DFT results

* cubic Pb$_{2}$AlTaO$_{6}$ (space group Fm$\bar{3}$m): SevenNet-l3i5 (machine-learned potential) isotropic shear modulus μ (Hill approximation) 83.33 GPa, VRH Young's modulus 216.1 GPa, elastic stiffness constant C$_{11}$ 263.6 GPa, elastic stiffness constant C$_{12}$ 133.9 GPa, elastic stiffness constant C$_{44}$ 98.60 GPa, max. Γ phonon freq. (computed cell) 803.2 cm-1
* cubic Ir$_{3}$RhIn$_{4}$ (space group Im$\bar{3}$m): TM atomic volume 17 Å3/atom
* monoclinic SbO$_{2}$ (space group C2/m): HSE06+D3(BJ) computed minimum direct energy gap 3.388 eV [observed: SbO2 (Pna21): band gap = 3.26 eV (powder, UV-vis absorption at room temperature)]
* orthorhombic Hg$_{2}$ZnSeTe$_{2}$ (space group Imm2), at 1.5 GPa: PBEsol0 computed minimum direct energy gap 0.929 eV